DFT results

Formula & Symmetry & Method & Volume per atom [Å3/atom] & measured \\
\hline
As$_2$MnNi & P-3m1 & r2SCAN & 15.4 & - \\
BrLi$_2$NbSe$_2$ & P6$_3$/mmc & HSE06+D3 & 17.0 & - \\
Al$_2$FeO$_4$ spinel & - & PBE & 9.9 & volume = 9.69 Å³/atom (diffraction) \\
ordered Hf$_{0.75}$Ti$_{0.25}$O$_2$ & P-43m & r2SCANh & 10.7 & - \\
BiBr$_4$In & I4$_1$/a & optB86b-vdW & 36.1 & - \\
Lu$_2$O$_5$Re & I4/m & r2SCAN & 12.5 & - \\
As$_4$Cd$_3$Li$_6$ & R3m & r2SCAN & 18.8 & - \\
Ni$_{19}$O$_{21}$ & C2/m & r2SCAN+U & 9.4 & - \\
FeNiPSi & P2$_1$/m & r2SCAN & 11.7 & - \\
F$_6$Rb$_2$TiV & C2/m & HSE06 & 17.9 & - \\
Al$_2$O$_3$ & Pna2$_1$ & r2SCAN & 9.0 & volume = 8.97 Å³/atom (diffraction) \\
CsH$_2$O$_4$P & P2$_1$/m & r2SCAN+rVV10 & 13.9 & volume = 14.67 Å³/atom (diffraction) \\